Computed values

With B3LYP, we obtain for CsCl-type TlCl a volume of 31.4 Å³ per atom. As measured, TlCl (Pm-3m) has a volume of 29.68 Å³/atom (diffraction).

Calculations on cubic SiB6 with LAK yield a volume of 10.2 Å³ per atom. When SiB6 (Pm-3m) is measured, the volume is 10.06 Å³/atom (diffraction).

Calculations on monoclinic CuF2 (P21/c) with r²SCAN+D3 yield a volume of 11.3 Å³ per atom. Experiment gives it a volume of 11.45 Å³/atom (diffraction).

Calculations on BaLa2In2S7 (Pbam) with vdW-DF-cx yield a volume of 23.9 Å³ per atom.

Calculations on MnP-type PtGe with PBE+D3 yield a volume of 16.3 Å³ per atom. In the lab, PtGe (Pnma) shows a volume of 16.08 Å³/atom (diffraction).

Calculations on C15 ZrCo2 with vdW-DF-cx yield a volume of 13.2 Å³ per atom. When it is measured, the volume is 13.89 Å³/atom (diffraction).

With AM05, we obtain for NaCl-type NdN a volume of 16.7 Å³ per atom. Experiment gives it a volume of 16.87 Å³/atom (diffraction).

With RPBE, we obtain for triclinic Na2Be4(B2O5)(BO3)2 (P1) a volume of 10.2 Å³ per atom.

With PBEsol, we obtain for FeAl2O4 spinel a volume of 9.6 Å³ per atom. When it is measured, the volume is 9.69 Å³/atom (diffraction).

With rev-vdW-DF2, we obtain for chalcopyrite ZnGeAs2 a volume of 23.0 Å³ per atom. In experiments on it, the volume is 22.40 Å³/atom (diffraction).

Calculations on almandine garnet Fe3Al2Si3O12 with HSE06 yield a volume of 9.6 Å³ per atom. Measurements on it find a volume of 9.57 Å³/atom (293 K, diffraction).

With r²SCAN, we obtain for orthorhombic HgSO4 (Pmn21) a volume of 12.8 Å³ per atom. Experimentally, it has a volume of 12.59 Å³/atom (diffraction).

With PBE, we obtain for MgCu2-type ZrZn2 a volume of 16.9 Å³ per atom. As measured, it has a volume of 16.86 Å³/atom (diffraction).

Calculations on Ag2GeS3 (Cmc21) with r²SCAN+D3 yield a volume of 21.9 Å³ per atom. As measured, it has a volume of 22.06 Å³/atom (diffraction).

With revTPSS, we obtain for pyrochlore La2Hf2O7 a volume of 14.2 Å³ per atom.

With HSEsol, we obtain for D8m Cr5Si3 a volume of 13.0 Å³ per atom. As measured, Cr5Si3 (I4/mcm) has a volume of 12.18 Å³/atom (diffraction).

Calculations on hexagonal Sc5Ge3 (P63/mcm) with rev-vdW-DF2 yield a volume of 19.9 Å³ per atom.

Calculations on orthorhombic Cr7C3 with OFR2 yield a volume of 9.2 Å³ per atom. When it is measured, the volume is 9.63 Å³/atom (diffraction).

Calculations on cubic NaClO3 with PET-OMat (a learned potential that was trained on PBE), at its own relaxed structure and not DFT's yield a volume of 14.9 Å³ per atom. In the lab, it shows a volume of 14.18 Å³/atom (diffraction).

With PET-OMATPES (a learned potential that was trained on r²SCAN), at its own relaxed structure and not DFT's, we obtain for pyrite FeS2 (Pa-3) a volume of 13.1 Å³ per atom. In the lab, it shows a volume of 13.24 Å³/atom (diffraction).

With r²SCAN+D3, we obtain for ErSi (Cmcm) a volume of 20.5 Å³ per atom. Experimentally, it has a volume of 20.49 Å³/atom (diffraction).

With optB88-vdW, we obtain for ZrSiO4 (I41/amd) a volume of 11.1 Å³ per atom. As measured, ZrSiO4 (I41/amd) has a volume of 10.90 Å³/atom (diffraction).

Calculations on MnGeP2 chalcopyrite with vdW-DF3-opt2 yield a volume of 19.8 Å³ per atom.

With r²SCAN+D3, we obtain for hexagonal perovskite Ba5Nb4O15 a volume of 14.2 Å³ per atom. In the lab, it shows a volume of 14.28 Å³/atom (298 K, diffraction).

With vdW-DF-cx, we obtain for hexagonal Bi2Ge3O9 (P63/m) a volume of 14.9 Å³ per atom. Experimentally, Bi2Ge3O9 (P63/m) has a volume of 14.86 Å³/atom (diffraction).

With r²SCANh, we obtain for tetragonal La10OSe14 (I41/acd) a volume of 27.0 Å³ per atom. As measured, it has a volume of 26.70 Å³/atom (293 K, diffraction).

Calculations on Ba3Gd2P4S16 (Pbcn) with HSEsol yield a volume of 24.7 Å³ per atom. In the lab, Ba3Gd2P4S16 (Pbcn) shows a volume of 24.87 Å³/atom (293 K, diffraction).

With optB88-vdW, we obtain for rock-salt LaSe a volume of 28.4 Å³ per atom. As measured, it has a volume of 27.65 Å³/atom (diffraction).

Calculations on tetragonal LaB4 (P4/mbm) with PBEsol yield a volume of 11.0 Å³ per atom. When it is measured, the volume is 11.21 Å³/atom (diffraction).

With r²SCAN0, we obtain for KAl3(SO4)2(OH)6 (R-3m) a volume of 9.2 Å³ per atom. Experiment gives KAl3(SO4)2(OH)6 (R-3m) a volume of 9.42 Å³/atom (diffraction).

Calculations on monoclinic KSb5S8 (Pc) with r²SCAN yield a volume of 27.1 Å³ per atom.

Calculations on B2 ScCu (Pm-3m) with PBE0 yield a volume of 17.4 Å³ per atom. Experimentally, ScCu (Pm-3m) has a volume of 17.26 Å³/atom (diffraction).